## Ru3VZr2Si3 (Amm2, orthorhombic)
MACE-MPA-0 (machine-learned potential) results
shear modulus (Hill average): 86.16 GPa
Young's modulus (Hill average): 226.9 GPa

## AgW2 (Fmmm, orthorhombic)
PBE results
longest distance from W to its first shell of neighbours: 3.278 Å

## cristobalite-type BAsO4, (001) plane strained biaxially by +3%
PBEsol results
strain normal to the (001) plane: -2.479 %

## Mn6CBi4 (P63/mmc, hexagonal)
PBE results
largest spin moment on one atom: 3.140 μB

## Ti8C5 (R-3m, rhombohedral)
PBE results
volume: 12.4 Å³/atom

## SnAg2Au3 (C2/m, monoclinic)
LAK results
remark: doubtful
density of states within about 0.2 eV of the Fermi level: 0.230 states/eV per atom

## W2Ti2C3Si (P-3m1)
PBEsol results
volume: 11.3 Å³/atom

## Cd2MgCaCl8 (P2/m, monoclinic), +1.12% [010]/[100] shear strain
HSE06@PBE results
calculated smallest direct gap: 5.132 eV

## antifluorite PbMg2, +1% axial strain in the [110] direction
PET-OMat-S (machine-learned potential) results
volume: 27.7 Å³/atom
experimental value: unstrained PbMg2 (Fm-3m): volume = 26.62 Å³/atom (diffraction)

## Mo6WC7 (P-6m2, hexagonal), at 2 gigapascals
PBEsol results
change in volume: -0.525 %

## Hg6CdCaS8 (P-42m, tetragonal)
PBEsol results
electron effective mass: 0.06 m_e

## Cu (Fm-3m, cubic)
PBEsol results
volume: 11.2 Å³/atom
experimental value: volume = 11.58 Å³/atom (diffraction)